Simulation summary

According to PBE, Cd2ZnTe3 [Cm] (+0.5% uniaxial strain along [001]) has a volume of 34.0 Å³ per atom.
Experimentally, unstrained SnSe2 (P-3m1) has a volume of 25.73 Å³/atom (diffraction). At the MACE-MPA-0+D3(BJ) (machine-learned potential) level, 1T-SnSe2 [P-3m1] (+1.5% uniaxial strain along [11-20]) shows a volume of 25.9 Å³ per atom.
At the r2SCAN level, Ge4SSe3 [Pmmm] shows a volume of 21.6 Å³ per atom.
At the PBEsol level, CdCu [P4mm] shows a volume of 15.5 Å³ per atom.
According to PET-OMAD-S (machine-learned potential), TaNbO5 [Pmm2] (-1% uniaxial strain along [001]) has a volume of 13.7 Å³ per atom.
At the r2SCAN level, Cd3Mg4O7 [Imm2] shows a volume of 13.6 Å³ per atom.
At the PET-MAD-S 1.6 (machine-learned potential) level, Hf4ZrN5 [I4/mmm] (+2% biaxial strain in the (001) plane) shows a volume of 12.1 Å³ per atom.
According to PBEsol, Ti3GeO8 [Cm] has a volume of 11.2 Å³ per atom.
As measured, Au2O3 (Fdd2) has a volume of 12.95 Å³/atom (diffraction). According to MACE-MPA-0 (machine-learned potential), auric oxide (Au2O3) [Fdd2] has a volume of 14.1 Å³ per atom.
At the PET-OMat-S (machine-learned potential) level, Fe2RuNi [P4/mmm] (remark: not the ground state) shows a volume of 12.3 Å³ per atom.
At the LDA level, BaPd5 [P6/mmm] shows a volume of 18.3 Å³ per atom.
According to MACE-MPA-0 (machine-learned potential), Al2InGaO6 [R3] has a volume of 10.1 Å³ per atom.
According to PBE, NdNi2Sb2 [P4/nmm] has a volume of 20.0 Å³ per atom.
At the PBEsol level, SnGeSe4 [P21/c] (-0.8% uniaxial strain along [010]) shows a volume of 25.7 Å³ per atom.
At the LDA level, CdZnGa4O8 [F-43m] shows a volume of 10.6 Å³ per atom.
At the CHGNet 0.3.0 (machine-learned potential) level, Li8CoO6 [P63cm] shows a volume of 9.6 Å³ per atom.